1. Si2CGe (space group I-42d), +1.5% biaxial strain in the (100) plane, other dimensions held: PET-OMat-S (machine-learned potential) softest optical mode frequency at q = 0 (negative if unstable) 149.9 cm^-1
2. CdHg$_{3}$MgSe$_{5}$ (space group #44): DFT (r2SCAN) calculated smallest direct gap 0.297 eV
3. ScIn2AlO6 (space group R3): DFT-PBE electron effective mass m* 0.32 m0
4. O$_{2}$Si (space group #182), +1.2% biaxial strain in the (0001) plane: Tersoff (force field) (remark: without LO-TO splitting) highest Γ-point phonon frequency 1231 cm^-1 [observed: unstrained O2Si (P42/mnm): highest zone-centre phonon = 966.2 cm⁻¹ (Raman)]
5. AlIn$_{3}$N$_{2}$Sb$_{2}$ (space group #35): SCAN average DOS within approximately ±0.2 eV of the Fermi level 0.254 states/eV per atom
6. N$_{5}$Nb$_{4}$Ta (space group #38), +2.25% biaxial strain in the (001) plane: TPSS average DOS within approximately ±0.2 eV of the Fermi level 0.068 states/eV per atom
7. Fe$_{2}$MnNi$_{2}$ (space group #123), -0.75% uniaxial strain along [001]: DFT-PBE (remark: doubtful) average DOS within approximately ±0.2 eV of the Fermi level 1.028 states/eV per atom, electron spin polarization in an energy window around E$_{F}$ 11.68 %, highest spin magnetic moment among all atomic sites 2.628 μB, E$_{strained}$ − E$_{unstrained}$ 0.373 meV atom⁻¹, uniaxial tensile stress (negative in compression) -1.288 GPa
8. BeCaS$_{4}$ (space group #14): DFT-PBE D$_{calc}$ 2.620 g/cm3, mean nearest-neighbor separation 2.270 Å, unit-cell parameter a 6.118 Å, unit-cell parameter b 6.017 Å, c 6.113 Å, lattice parameter β (conventional cell) 92.62 °
9. clausthalite (PbSe): DFT (LDA) bulk elastic modulus 58 GPa [observed: bulk modulus = 54 GPa (cubic, from elastic constants)]
10. Pt: DFT-PBE bulk elastic modulus 249 GPa [observed: bulk modulus = 278.3 GPa (fcc)]
11. BaFCl (space group P4/nmm), +1.5% biaxial strain in the (001) plane: MACE-MPA-0+D3(BJ) (machine-learned potential) E$_{strained}$ − E$_{unstrained}$ 1.870 meV atom⁻¹, average in-plane normal stress (+ tensile, − compressive) 0.820 GPa
12. IrSi$_{2}$Ta (space group #31), +1.5% biaxial strain in the (001) plane: DFT-PBE average DOS within approximately ±0.2 eV of the Fermi level 0.426 states/eV per atom, E$_{strained}$ − E$_{unstrained}$ 5.950 meV atom⁻¹, average in-plane normal stress (+ tensile, − compressive) 4.255 GPa
13. hcp Pd (space group P63/mmc), +1% biaxial strain in the (10-10) plane: EAM (force field) E$_{strained}$ − E$_{unstrained}$ 2.313 meV atom⁻¹, average in-plane normal stress (+ tensile, − compressive) 2.466 GPa
14. delta1-MoN, -2% uniaxial strain along [1-100]: PET-MAD-S 1.6 (machine-learned potential) E$_{strained}$ − E$_{unstrained}$ 4.077 meV atom⁻¹, uniaxial tensile stress (negative in compression) -6.648 GPa
15. Mg$_{3}$SeTe$_{2}$ (space group #44): DFT (LDA) mean atomic volume 30.5 Å^3/atom
16. BaPbFeBiO6 (space group F-43m), spins alternating (111) planes: DFT (r2SCAN) total magnetic moment per atom 0.00 μB per atom